Computed values

Compound & Symmetry & Case & Theory & Result & lab value \\
\hline
K$_{2}$YNpO$_{6}$ & Fm$\bar{3}$m & native O interstitial (O$_{i}$) & r2SCAN meta-GGA & O binding energy (one added atom) -0.69 eV; V(host + one O atom) − V(host) 6.1 Å^3; change in total magnetic moment of the cell on adding one O atom 0.00 μB & - \\
AlTaN2 & P63/mmc & (10-12) surface & r2SCAN meta-GGA & E$_{surf}$ 2.90 J/m2 & - \\
Er$_{3}$Cu$_{4}$Si$_{4}$ & Immm & - & r2SCAN meta-GGA & cell volume per atom 16.3 A^3/atom & - \\
TiNbPd$_{8}$ & Amm2 & - & r2SCAN meta-GGA & formation energy per atom -0.47 eV/atom & - \\
Li2Ac3Rh7 & R-3m & - & r2SCAN meta-GGA & density 10.51 g/cm3; E$_{coh}$ 4.79 eV/atom; density of states at the Fermi level 0.70 per eV per atom & - \\
boron arsenide (BAs) & R3m & Be-for-B substitution (Be$_{B}$) & r²SCAN, against HSE06's band edges & donor depth below E$_{c}$ 1.85 eV & - \\
MoS2: monolayer MoS2 with 3 Mo removed, structure fb94e3 & - & - & our DFT code (PBEsol) & E − E$_{start}$ 0.14 eV & - \\
hexagonal Li2O2 & P63/mmc & interstitial H & the study of a defect (r²SCAN, against HSE06's band edges) & defect formation energy E$_{f}$ (E$_{F}$ at midgap, most favorable chemical potentials) 0.57 eV & - \\
Pb$_{3}$Sn(111) surface & Pm$\bar{3}$m & - & r²SCAN+rVV10 & E$_{surf}$ 0.45 J/m2 & - \\
SiO2: α-quartz with 1 N and 2 H added, and 1 O removed, structure 143377 & - & - & our DFT code (PBEsol) & E − E$_{start}$ -0.46 eV & - \\
Pd/Pt(111) at 150 °C & - & - & RPBE & d-band center relative to the Fermi level -1.83 eV; lowest second-layer exchange energy -0.05 eV; CO adsorption energy E$_{ads}$ -1.53 eV & - \\
10^20.3 cm⁻³ Al-doped 4H-SiC from growth at 1200 °C and anion share 0.9 & - & - & our DFT code (r²SCAN) & log10 of the hole concentration in cm⁻³ 20.11; base-10 logarithm of the compensating charge per cubic centimeter 16.25; solute supersaturation Δμ 0.601 eV & - \\
Ac$_{2}$NiCu(110) surface & Fm$\bar{3}$m & non-spin-polarized & r2SCAN meta-GGA & E$_{surf}$ 0.68 J/m2 & - \\
GdPd$_{2}$Al$_{3}$ & P6/mmm & - & r2SCAN meta-GGA & formation energy per atom -0.88 eV/atom & - \\
CeRh$_{3}$B$_{2}$ & P6/mmm & - & GGA-PBE & magnetic moment per atom 0.11 Bohr magnetons per atom & net moment 0.075 μB/atom (in the basal plane, at a low temperature, by magnetic susceptibility) \\
Ag$_{3}$Sb(010) surface & Pmmn & - & r2SCAN meta-GGA & work function φ 4.36 eV & - \\
W2SeS3 & P-3m1 & - & r²SCAN+rVV10 & magnetic moment per atom 0.00 Bohr magnetons per atom & - \\
H–Si–Si–OCH$_{3}$ dimer with O inserted into the dimer bond & - & - & GGA-PBE & strain and crowding energy E$_{strain}$+crowding 0.01 eV per dimer; ionisation energy 4.10 eV & - \\
Ge5O8F4 & P2/m & - & r²SCAN+rVV10 & density 5.59 g/cm3; energy above the convex hull of competing phases 18 meV atom⁻¹; E$_{coh}$ 4.82 eV/atom & - \\
GaSb grown in a hydrogen ambient (10^−3 bar, 700 °C, anion share 1) with Zn at a doping level of 10^19.5 cm⁻³ and given a post-growth anneal at 350 °C & - & - & VASP (PBEsol with hybrid band edges) & log10 of the hole concentration in cm⁻³ 19.50; acceptor binding energy 0.0107 eV; common logarithm of the solubility per cubic centimeter 20.52; solute supersaturation Δμ -0.544 eV & - \\
ytterbium telluride (YbTe) & Fm$\bar{3}$m & (100)-oriented surface & r²SCAN+rVV10 & work function φ 2.94 eV & - \\
Ac$_{2}$MgSiAs & P4/nmm & - & r2SCAN meta-GGA & cell volume per atom 29.7 A^3/atom & - \\
BaAsS$_{3}$ & C2/m & - & r²SCAN+rVV10 & magnetic moment per atom 0.00 Bohr magnetons per atom & - \\
Ba$_{3}$PdO & Pnma & - & r²SCAN+rVV10 & elastic bulk modulus 39 GPa; shear modulus 15 GPa; Young's modulus E 39 GPa & - \\